{"compound": "La2Pt3InSi4", "space_group": "P-4m2", "system": "neutral Pt vacancy (5-fold site), 30-atom cell", "method": "r2SCAN+D3(BJ)", "density of states within about 0.4 eV of the Fermi level [states/eV per atom]": 0.334}
{"compound": "Cs3TaO4", "space_group": "I-42m", "system": "(100) surface, 12.2 Å film", "method": "r2SCAN+D3(BJ)-ATM", "ionization energy [eV]": 4.6}
{"compound": "NaIBr2", "space_group": "P63/mmc", "system": "(11-20) surface, 9.2 Å film", "method": "hybrid DFT (HSE06)", "electron affinity [eV]": 4.2}
{"compound": "tetragonal Pd3MnS4", "space_group": "P42/m", "method": "MACE-MPA-0 (machine-learned potential)", "volume [Å³/atom]": 18}
{"compound": "monoclinic Cd4ZnS4Te", "space_group": "C2", "method": "hybrid DFT (HSE06)", "theoretical band gap [eV]": 1.3}
{"compound": "tetragonal Co8Si(110)", "space_group": "I4/mmm", "system": "slab thickness = 15.6 Å", "method": "DFT (PBEsol)", "work function [eV]": 4.9}
{"compound": "beta-germanium nitride(10-10)", "system": "slab thickness = 13.9 Å", "method": "DFT (r2SCAN)", "surface energy [J/m2]": 1.9}
{"compound": "monoclinic ordered InCl0.6I0.4(100)", "space_group": "C2/m", "system": "slab thickness = 6.3 Å", "method": "DFT (PBEsol)", "ionization energy [eV]": 4.8}
{"compound": "orthorhombic ScNiAlO4", "space_group": "Imma", "system": "neutral point defect V_Al, 28-atom host supercell", "method": "PBEsol+DMFT", "remark": "not the ground state", "largest lasting moment of a d shell in the paramagnet [μB]": 1.512, "largest instantaneous moment of a d shell [μB]": 1.679}
{"compound": "monoclinic InSbNb2O8", "space_group": "C2", "method": "DFT (PBEsol)", "volume [Å³/atom]": 12}
{"compound": "orthorhombic Ca3Mg2AgTl6Al3", "space_group": "F222", "method": "DFT (r2SCAN)", "volume [Å³/atom]": 25}
{"compound": "Hf4Zr3C2N5", "space_group": "I4mm", "method": "r2SCAN+D3(BJ)-ATM", "density of states within about 0.4 eV of the Fermi level [states/eV per atom]": 0.262}
{"compound": "monoclinic LiCaGaN2(010)", "space_group": "P21/c", "system": "slab thickness = 3.4 Å", "method": "PBEsol+D3", "theoretical smallest direct gap [eV]": 1.741}
{"compound": "orthorhombic Cs2Pd2CoS4", "space_group": "Fmmm", "system": "neutral point defect O_i, 36-atom host supercell", "method": "DFT (r2SCAN)", "net spin moment of the cell [μB]": 4, "largest spin moment on one atom [μB]": 1.096}
{"compound": "tetragonal SrPt4Ga2", "space_group": "P42/mnm", "method": "DFT (PBEsol)", "theoretical band gap [eV]": 0.0}
{"compound": "monoclinic Ag2GaS3(010)", "space_group": "Cc", "system": "slab thickness = 12.0 Å", "method": "DFT (PBEsol)", "density of states within about 0.2 eV of the Fermi level [states/eV per atom]": 0.654}
{"compound": "orthorhombic lithium zirconate(010)", "space_group": "Cmmm", "system": "slab thickness = 4.7 Å", "method": "vdW-DF-cx", "electron affinity [eV]": 2.3}
{"compound": "CaPd4In2", "space_group": "I4/mcm", "method": "PET-OMat-S (machine-learned potential)", "remark": "without LO-TO splitting", "top optical phonon [cm-1]": 202}
{"compound": "trigonal In7AlAs3Sb5", "space_group": "P3m1", "system": "point defect B_Al, 1 of 4 replaced", "method": "SOGGA", "remark": "doubtful: it includes the strain energy of another functional's geometry", "substitution energy [eV]": 3.0}
{"compound": "NaSrBi", "space_group": "P-62m", "method": "WC", "theoretical band gap [eV]": 0.3}
{"compound": "monoclinic Sr2AgGe2(010)", "space_group": "C2/m", "system": "slab thickness = 9.3 Å", "method": "DFT (r2SCAN)", "density of states within about 0.2 eV of the Fermi level [states/eV per atom]": 0.507}
{"compound": "orthorhombic Ga3As2Sb(110)", "space_group": "Cmc21", "system": "slab thickness = 4.0 Å", "method": "hybrid DFT (HSE06)", "ionization energy [eV]": 5.8}
{"compound": "alpha-hafnium(0001)", "system": "slab thickness = 7.5 Å", "method": "DFT (r2SCAN)", "density of states within about 0.2 eV of the Fermi level [states/eV per atom]": 1.726}
{"compound": "oP10-chromium tetraboride(001)", "system": "slab thickness = 7.1 Å", "method": "r2SCAN+rVV10", "surface energy [J/m2]": 3.6}
{"compound": "cubic LiScIrSb(110)", "space_group": "F-43m", "system": "slab thickness = 11.3 Å", "method": "BLYP", "work function [eV]": 2.3}
{"compound": "monoclinic SrRhBi(010)", "space_group": "P21/m", "system": "slab thickness = 11.3 Å", "method": "hybrid DFT (HSE06)", "density of states within about 0.2 eV of the Fermi level [states/eV per atom]": 0.467}
{"compound": "CaMgLa2", "space_group": "P4/mmm", "system": "(110) surface, 5.7 Å film", "method": "DFT (PBEsol)", "surface energy [J/m2]": 0.7}
{"compound": "orthorhombic RbH2OF", "space_group": "Pnma", "system": "point defect Se_F, 1 of 8 replaced", "method": "DFT (PBEsol)", "net spin moment of the cell [μB]": 1, "largest spin moment on one atom [μB]": 0.425}
{"compound": "ErTiGe", "space_group": "P4/nmm", "method": "v2-sregTM", "density of states within about 0.2 eV of the Fermi level [states/eV per atom]": 2.260, "spin polarisation near the Fermi level [%]": -70.65, "largest spin moment on one atom [μB]": 2.672, "observed": "ordered moment 8.6 μB (for Er, give or take 0.2, at 2 K, by neutron diffraction, on a powder)"}
{"compound": "hexagonal Y10In3Te3", "space_group": "P-62m", "method": "HSEsol", "density of states within about 0.4 eV of the Fermi level [states/eV per atom]": 0.562}
{"compound": "hexagonal SrAuAg", "space_group": "P-6m2", "method": "DFT (PBEsol)", "elastic constant C13 [GPa]": 32.86, "elastic constant C33 [GPa]": 48.59, "elastic constant C44 [GPa]": 22.30, "Poisson's ratio (Hill average)": 0.331, "longitudinal speed of sound in a polycrystal [km/s]": 3.001, "transverse speed of sound in a polycrystal [km/s]": 1.508}
{"compound": "Pb6S5Te", "space_group": "P2/m", "system": "Se substituting for Te, 1 in 4", "method": "DFT (PBEsol)", "substitution energy [eV]": -0.5}